{"compound": "GaRh4LiO8", "space_group": "F-43m", "method": "hybrid DFT (HSE06)", "theoretical width of the largest electronic gap close to EF [eV]": 2.679, "theoretical energy separation between the highest filled and lowest empty states [eV]": 2.679}
{"compound": "GaTeSiAs", "space_group": "P3m1", "system": "atomically thin sheet, 2 layers", "method": "r2SCAN+D3(BJ)", "energy of cleavage [J m-2]": 0.29}
{"compound": "Y2CaO4", "space_group": "Fd-3m", "method": "DFT (r2SCAN)", "incompressibility [GPa]": 121}
{"compound": "cotunnite hafnium dioxide", "space_group": "Pnma", "system": "Na replacing Hf, 1 in 8", "method": "DFT-PBEsol", "theoretical width of the largest electronic gap close to EF [eV]": 3.504, "theoretical energy separation between the highest filled and lowest empty states [eV]": 0.000, "expt.": "HfO2 (phase not stated): band gap 6.0 eV (gate dielectric)"}
{"compound": "Al2Y6N(111)", "space_group": "Fm-3m", "system": "21.9 Å film", "method": "SCAN+rVV10", "D(E) averaged from about 0.2 eV below to about 0.2 eV above EF [states/eV per atom]": 0.868}
{"compound": "TaCaN2(10-10)", "space_group": "R-3m", "system": "4.5 Å film", "method": "rev-vdW-DF2", "surface energy per unit area [J m-2]": 2.78}
{"compound": "Co2PtTe4", "space_group": "Fd-3m", "system": "neutral Te interstitial, 28-atom cell, from the pure elements", "method": "OFR2", "remark": "doubtful: it includes the strain energy of another functional's geometry", "formation energy E_f [eV]": 2.71}
{"compound": "Sn6TeS8", "space_group": "Cm", "method": "r2SCAN+rVV10", "formation energy per atom [eV atom⁻¹]": -0.47}
{"compound": "FeSi", "space_group": "Pm-3m", "system": "Sb substituting for Fe, 1 in 16", "method": "DFT (r2SCAN)", "unit cell dimension a [angstrom]": 2.779, "mean dopant-site bond length (CN = 8) [angstrom]": 2.603, "change in average atomic volume [%]": 5.814}
{"compound": "In3ZnEu2", "space_group": "Cm", "method": "DFT-PBEsol", "D(E) averaged from about 0.4 eV below to about 0.4 eV above EF [states/eV per atom]": 2.374, "spin polarization around the Fermi energy [%]": 84.40, "maximum local spin moment [Bohr magnetons]": 6.835, "E_mix (ref. EuIn2 and EuZn2, both Imma) [meV atom⁻¹]": -16.72}
{"compound": "VPt", "space_group": "P4/mmm", "method": "DFT (LDA)", "V/N [A^3/atom]": 13.5, "expt.": "volume 14.08 Å³/atom (diffraction)"}
{"compound": "Al4Sc5La", "space_group": "P4/mmm", "system": "Y replacing La, 1 in 4", "method": "hybrid DFT (HSE06)", "D(E) averaged from about 0.4 eV below to about 0.4 eV above EF [states/eV per atom]": 0.491}
{"compound": "Sn2ScLa9", "space_group": "P4/mmm", "system": "In replacing Sn, 1 in 4", "method": "hybrid DFT (HSE06)", "D(E) averaged from about 0.4 eV below to about 0.4 eV above EF [states/eV per atom]": 1.057}
{"compound": "Mo3TiN4", "space_group": "P3m1", "method": "DFT (r2SCAN)", "formation energy per atom [eV atom⁻¹]": -0.81}
{"compound": "ordered Ta1.5Nb0.5Mn", "system": "thin (110)-oriented layer, about 9 Å thick ({110} on the underlying cubic axes), with Co for the outermost Mn", "method": "DFT-PBEsol", "mean distance to the closest neighbouring atom [angstrom]": 2.565, "z_max − z_min of the atomic positions [angstrom]": 6.917, "nearest-neighbour distance from a substitution site to the rest of the slab [angstrom]": 2.472}
{"compound": "Zn2Zr3O(001)", "space_group": "P4_132", "system": "3.6 Å film", "method": "optPBE-vdW", "WF [eV]": 3.61}
{"compound": "Ag5Sc4Mg", "space_group": "P4/mmm", "system": "Hf replacing Sc (site 2 of 2), 1 in 16", "method": "PET-OMat-S (machine-learned potential)", "ΔE_sub [eV]": 0.84}
{"compound": "Co2PdGe2", "space_group": "P4/mbm", "method": "DFT-PBEsol", "incompressibility [GPa]": 200}
{"compound": "Ga3Cu2La", "space_group": "P6/mmm", "method": "DFT (r2SCAN)", "unit cell dimension a [angstrom]": 5.416, "c lattice constant [angstrom]": 4.086}
{"compound": "AlGa2Ni3(110)", "space_group": "P4/mmm", "system": "4.0 Å film", "method": "HSE12", "remark": "doubtful: it includes the strain energy of another functional's geometry", "surface energy per unit area [J m-2]": 1.54}
{"compound": "Ca2Cu3Zn", "space_group": "Fmmm", "system": "neutral Zn vacancy, 36-atom cell", "method": "r2SCAN+rVV10", "D(E) averaged from about 0.4 eV below to about 0.4 eV above EF [states/eV per atom]": 0.437}
{"compound": "Zr5Sb3", "space_group": "P6_3/mcm", "system": "neutral antisite Sb on the Zr sublattice (5-fold site), 48-atom cell", "method": "DFT (r2SCAN)", "mean outward displacement of first-shell atoms from the defect site [angstrom]": -0.026, "maximum displacement of a host atom from its unrelaxed position [angstrom]": 0.206}
{"compound": "europium hydride bromide", "space_group": "P4/nmm", "method": "HISS", "maximum local spin moment [Bohr magnetons]": 6.829}
{"compound": "Ga3PtRu2", "space_group": "P4/mmm", "method": "HSE12s", "D(E) averaged from about 0.4 eV below to about 0.4 eV above EF [states/eV per atom]": 0.248}